{"formula": "BaGe₂O₅", "sg": "Cmce, No. 64", "xc": "Boltzmann equation in r2SCAN+rVV10", "off-diagonal share of the lattice thermal conductivity at room temperature from r2SCAN Boltzmann transport [%]": 6.00, "lattice thermal conductivity anisotropy ratio κ_max/κ_min at room temperature (BTE, r2SCAN)": 2.67, "minimum over directions of the lattice thermal conductivity κl at room temperature from r2SCAN Boltzmann transport [W/m-K]": 2.85, "mean relative phonon linewidth at room temperature (BTE, r2SCAN) [%]": 1.50, "average κL at room temperature (BTE, r2SCAN) [W/m-K]": 5.54}
{"formula": "AgIn₅Te₈", "sg": "P4̄2m, No. 111", "xc": "Boltzmann equation in r2SCAN", "off-diagonal share of the lattice thermal conductivity at room temperature from r2SCAN Boltzmann transport [%]": 4.24, "lattice thermal conductivity anisotropy ratio κ_max/κ_min at room temperature (BTE, r2SCAN)": 1.90, "minimum over directions of the lattice thermal conductivity κl at room temperature from r2SCAN Boltzmann transport [W/m-K]": 1.20, "mean phonon Γ/ω (r2SCAN, 300 K) [%]": 1.6, "avg. lattice thermal conductivity (LTC) at room temperature with the r2SCAN meta-GGA [W/m-K]": 1.91, "measured": "thermal conductivity = 1.08 W/(m K) (polycrystal, 295 K, laser flash)"}